Simulation summary

crystal; symmetry; theory; minimum vertical QP gap in eigenvalue-only self-consistent GW with fixed W (evGW0) [eV]; experiment
K2PtC2; P-3m1; evGW0 from r2SCAN; 2.18; -
AgZn2GaS4; I-42m; evGW0 from r2SCAN; 3.05; -
MgZnTe2; I-42d; evGW0 from r2SCAN; 3.62; -
monoclinic MoTeF10; #4; evGW0 from r2SCAN; 6.40; -
monoclinic BaIr2S4; #11; evGW0 from r2SCAN; 2.18; -
cubic perovskite AgMgF3; Pm-3m; evGW0 from r2SCAN; 7.15; -
tetragonal GaAlSb2; #122; evGW0 from r2SCAN; 1.69; -
tetragonal Zn2GaO3F; #76; evGW0 from r2SCAN; 4.68; -
monoclinic Be2GeSiN4; #7; evGW0 from r2SCAN; 6.91; -
La4Zn3O4TeSe2S2; I-4m2; evGW0 from r2SCAN; 3.04; -
trigonal TlIn2(BO3)3; #165; evGW0 from r2SCAN; 5.08; -
ZrCuSiAs-type LaZnAsO; -; evGW0 from r2SCAN; 1.77; "optical gap = 1.5 eV (direct allowed; weak absorption tail below 3 eV, assigned with bulk data and calculations, optical absorption)"
tetragonal TlInS2 (thallium indium sulfide); #122; evGW0 from r2SCAN; 3.63; TlInS2 (layered, C2/c): smallest direct gap = 2.58 eV (10 K, absorption and reflection spectroscopy)
orthorhombic BaAl2Se4; #66; evGW0 from r2SCAN; 5.08; -
monoclinic CaGaSiN3; #9; evGW0 from r2SCAN; 5.58; -
tetragonal SrCaHf2O6; #105; evGW0 from r2SCAN; 6.91; -